Calculations on InGa6As7 (space group R3m) with EV93 yield a calculated band gap of 0.56 eV.
Calculations on Hf3Zr2SSe9 (space group P3m1) with HSE06+D3(BJ) yield a calculated band gap of 1.01 eV.
With HSEsol, we obtain for CsCdIrCl6 (space group P312) a calculated band gap of 3.86 eV.
With HSE06, we obtain for Cs2InCl5 (space group P4/mmm) (+0.5% uniaxial strain along [100]) a calculated band gap of 4.39 eV.
Calculations on CV2 (space group P-3m1) with r2SCAN+SOC yield a calculated band gap of 0.00 eV. Experimentally, VC0.5 (alloy, orthorhombic, Pbcn) has a band gap of 0 eV (a metal, no gap).
Calculations on PbSnS2 (space group Amm2) (+2% biaxial strain in the (001) plane, other dimensions held) with GW (G0W0@r2SCAN) (remark: doubtful: the k-points may have missed a band edge, or a crossing of bands) yield a calculated band gap of 1.23 eV. Measurements on unstrained PbSnS2 (Pnma) find an optical gap of 1.05 eV.
Calculations on LaGdGeN2O2 (space group P3m1) with B3PW91 yield a calculated band gap of 2.96 eV.
Calculations on Cu5CoPd3Pt (space group Pmm2) with HSE06 yield a calculated band gap of 0.00 eV.
Calculations on MgCd3Se2Te2 (space group Cmmm) with HSE06 yield a calculated band gap of 0.00 eV.
With HSE06, we obtain for TaWC2 (space group Imm2) a calculated band gap of 0.00 eV.
With HSE06, we obtain for ScGa3C3 (space group P63/mmc) a calculated band gap of 1.09 eV.
With PBEsol, we obtain for Ag2NiAl4 (space group R-3m) a calculated band gap of 0.00 eV.
Calculations on C28H14Br2N4 (space group P-1) with HSE06+D3(BJ) yield a calculated band gap of 0.27 eV.
Calculations on In2Al5GaTe4S4 (space group Cm) (+2.4% biaxial strain in the (100) plane) with HSE06+D3 yield a calculated band gap of 0.91 eV.
Calculations on Ni3Pb (space group Pm-3m) (on the lattice of Pd3Pb) with HSE06 yield a calculated band gap of 0.00 eV.
Calculations on Ga5AlAs4Sb2 (space group P3m1) (+2.4% biaxial strain in the (0001) plane, other dimensions held) with N12 yield a calculated band gap of 0.00 eV.
With HSE06+D3(BJ), we obtain for Ga2O3 (gallia) (space group Pnma) (+1.5% uniaxial strain along [100]) a calculated band gap of 3.28 eV. Measurements on unstrained Ga2O3 (C2/m) find a band gap of 4.87 eV (single crystal).
Calculations on HfNi4Hg (space group F-43m) with r2SCAN+rVV10 yield a calculated band gap of 0.00 eV.
Calculations on LaCo2P (space group Cmmm) (no spin) with GAM yield a calculated band gap of 0.00 eV.
Calculations on Ga2TeSe (space group P-3m1) (P-3m1 order with 0% unlike pairs) with HSE06+D3 yield a calculated band gap of 1.35 eV. When GaTe0.5Se0.5 (alloy, monoclinic, C2/m) is measured, the band gap is 1.8 eV (nanostructure, photoluminescence).
Calculations on TaNbWMo (space group P4/nmm) with HSE12s yield a calculated band gap of 0.00 eV.
With optB88-vdW, we obtain for Ni2W2Si3Ge (space group P4mm) (+1.5% shear strain between [100] and [001]) a calculated band gap of 0.00 eV.
With MS1, we obtain for ScFe2Ga4 (space group I4/mmm) (at 4 GPa) a calculated band gap of 0.00 eV.
Calculations on CoNi4Cu3 (space group P2/m) with HISS yield a calculated band gap of 0.00 eV.
With PBEsol+SOC, we obtain for ScMn2 (space group Fd-3m) a calculated band gap of 0.00 eV.
Calculations on Co2TiSi2 (space group I4/mmm) (on the lattice of Co2HfSi2) with HSE06 yield a calculated band gap of 0.00 eV.
Calculations on Ta2PdPtGe2 (space group Pmc21) with r²SCAN yield a calculated band gap of 0.00 eV.
With HSE06, we obtain for U2Mo (space group I4/mmm) a calculated band gap of 0.00 eV.
Calculations on Ti5Ni3 (space group P4/mmm) (-1.2% biaxial strain in the (001) plane) with PBEsol yield a calculated band gap of 0.00 eV.
With r²SCAN, we obtain for Cs2FeBrF6 (space group I4/mmm) (spins alternating (101) planes) a calculated band gap of 1.80 eV.
Calculations on Pb5HgS3Te3 (space group P3m1) with HSE06 yield a calculated band gap of 0.86 eV.
With EV93, we obtain for Zr3NiO (space group Cmcm) (+1% uniaxial strain along [100]) a calculated band gap of 0.00 eV.